According to SCAN+rVV10, Mg₄Pt₂Ag₅Pd [Cm] has an average DOS within approximately ±0.4 eV of the Fermi level of 0.306 states/eV per atom.

At the r2SCAN level, a Li atom occupying a Hg lattice site (Li_Hg) in Cd₂HgZnTe₄ [R3m] (site fraction 1/4) shows a ΔE_sub of -0.9 eV.

According to vdW-DF2, Zr₄NiPd₃Bi₄ [Fmm2] (remark: doubtful: it includes the strain energy of another functional's geometry) has a formation energy from the elements of -0.3 eV/atom.

According to vdW-DF-C09, a Zn atom occupying an Ag lattice site (Zn_Ag) in Ag₂Cu₃Al₈ [Cmmm] (site fraction 1/4) has an average DOS within approximately ±0.4 eV of the Fermi level of 0.275 states/eV per atom.

At the HSE06 level, the ordered SrS₀.₂Se₀.₈(100) surface [I4/mmm] (film thickness 6.5 Å) shows an electron affinity χ of 2.3 eV.

According to PBEsol, the YZrPSe(11-20) surface [R3m] (film thickness 7.5 Å) has an electron work function of 3.3 eV.

At the PBEsol level, Hf₂TaAu [P4/mmm] (remark: without LO-TO splitting) shows a highest phonon wavenumber at q = 0 (without LO–TO splitting) of 165 cm⁻¹.

At the SG4 level, the SrAg₂AlSe₄(001) surface [I222] (film thickness 11.7 Å) shows an electron work function of 5.5 eV.

At the r2SCAN+rVV10 level, the SrRu₂GeAs(100) surface [I4mm] (film thickness 8.5 Å) shows an average DOS within approximately ±0.2 eV of the Fermi level of 0.713 states/eV per atom.

At the SCAN level, the AcLaS₄(010) surface [Cm] (film thickness 12.9 Å) (remark: doubtful: it includes the strain energy of another functional's geometry) shows a surface energy per unit area of 0.6 J/m².

According to WC, the (100) facet of TiS (titanium monosulfide) [I4₁md] (film thickness 11.2 Å) has a VBM depth below vacuum of 4.1 eV.

According to HSE12s, the (110) surface of Sc5PtIn4 [P4/mmm] (9.2 Å film) has an electron work function of 3.7 eV.

At the r2SCAN level, the Al₂C(11-20) surface [P-3m1] (film thickness 7.7 Å) shows a surface energy per unit area of 2.0 J/m².

At the HISS level, the Ni₇Ge₂Si(100) surface [I4/mmm] (film thickness 5.4 Å) shows an electron work function of 4.6 eV.

According to HSE06, the (100) surface of HfPd5Cu2 [I4/mmm] (10.0 Å film) has an average DOS within approximately ±0.2 eV of the Fermi level of 0.196 states/eV per atom.

At the SCAN+rVV10 level, the (001) surface of Zn2ZrF8 [C2/m] (8.5 Å film) shows a VBM depth below vacuum of 8.6 eV.

According to PBEsol, a neutral missing In atom (V_In) (site 4 of 7) in In₇AlPAs₇ [Pmm2] (32 atoms/cell) has an average outward movement of the atoms coordinating the defect site of -0.391 angstrom and a maximum displacement of a host atom from its unrelaxed position of 0.499 angstrom.

According to r2SCAN, Al₂InGaP₃Sb [Amm2] (remark: doubtful) has an electron band mass of 0.21 m₀.

According to r2SCAN+D3(BJ), H₂HgNBr [Pmma] has a Debye characteristic temperature from elastic data of 166.3 K.

According to HISS, a neutral missing As atom (V_As) (site 3 of 4) in Al₈P₃As₄Sb [Pm] (64 atoms/cell) has a calculated widest gap in the density of states around E_F of 0.670 eV, a calculated electronic gap between occupied and empty levels of 0.670 eV, a total magnetization of the cell of 1 Bohr magnetons and a largest atomic spin magnetic moment of 0.185 Bohr magnetons.

According to optPBE-vdW, Mg₃Pt₂PdGa₃ [P-62m] (remark: doubtful: it includes the strain energy of another functional's geometry) has a formation energy from the elements of -0.7 eV/atom.

At the LDA level, W₄MoS₇Se₃ [Cm] shows a hole eff. mass (directional harmonic avg.) of 0.749 m₀.

According to HSE06, the LaPdGa₂Si(100) surface [Imm2] (film thickness 8.4 Å) has an average DOS within approximately ±0.2 eV of the Fermi level of 0.372 states/eV per atom.

At the PBEsol level, the (100) surface of Ti2NbPd8 [C2/m] (13.2 Å film) shows an electron work function of 3.7 eV.

According to r2SCAN+D3(BJ), an In atom occupying an Al lattice site (In_Al) in HfRh₄Zn₂Al [P4/mmm] (site fraction 1/4) has a ΔE_sub of 1.4 eV.

At the HSE06 level, Mg₂InCr₃S₈ [R-3m] (remark: not the ground state) shows a calculated widest gap in the density of states around E_F of 2.256 eV, a calculated electronic gap between occupied and empty levels of 2.256 eV and a largest atomic spin magnetic moment of 3.058 Bohr magnetons.

According to r2SCAN+D3(BJ)-ATM, the CaP₄(010) surface [P2₁/c] (film thickness 5.2 Å) has a calculated energy band gap of 0.7 eV.

According to LDA, the FeNiSe₄(010) surface [P2₁/c] (film thickness 11.6 Å) has an average DOS within approximately ±0.2 eV of the Fermi level of 0.625 states/eV per atom and a largest atomic spin magnetic moment of 0.000 Bohr magnetons.

According to r2SCAN, a neutral Sn antisite on the Hf site (Sn_Hf) in HfZr₂SnSe₈ [P-3m1] (48-atom supercell, elemental reference states) (remark: doubtful: it includes the strain energy of another functional's geometry) has a defect formation enthalpy ΔH_f of 3.9 eV.

According to HSE06, a Cd atom occupying a Ge lattice site (Cd_Ge) in orthorhombic copper germanate (site fraction 1/6) (remark: not the ground state; doubtful) has a calculated widest gap in the density of states around E_F of 1.883 eV. Measurements on undoped CuGeO3 (orthorhombic chain germanate, Pmma) find a band gap of 3.5 eV (optical absorption).

At the rVV10 level, a two-dimensional crystal of InAlS₃ [C2/m] (layer count 1) shows a formation energy from the elements of -0.8 eV/atom.

At the r2SCAN level, KCr3O8 [P-1] shows a largest atomic spin magnetic moment of 2.382 Bohr magnetons.